In experiments on FeTeO3F (P21/c), a = 5.067, b = 5.055 Å (single crystal, single-crystal X-ray diffraction, on the paper's own axes). HSE06 predicts that FeTeO₃F in P2₁/c (remark: not the ground state) has a lattice constant a of 5.148 Å, a lattice constant b of 5.106 Å, a lattice constant c of 12.80 Å, a density of 5.134 g/cm³, a mean distance to the nearest neighbour of 1.910 Å and a β of the conventional cell of 105.6 °.
LDA gives a neutral In vacancy (next to 1 In and 3 Se) in In2SeS in P-3m1 (32-atom cell) (remark: doubtful) a net spin moment of the cell of 0.000 μB and a largest spin moment on one atom of 0.000 μB.